Eu2B5O9Cl (Pnn2): theory against experiment

### Volume
| source | value | notes |
|---|---|---|
| r2SCAN | 12.29 Å³/atom | calculated |
| measured | 12.28 Å³/atom | diffraction |

### Density
| source | value | notes |
|---|---|---|
| r2SCAN | 4.27 g/cm³ | calculated |
| measured | 4.3 g/cm³ | single crystal, measured density |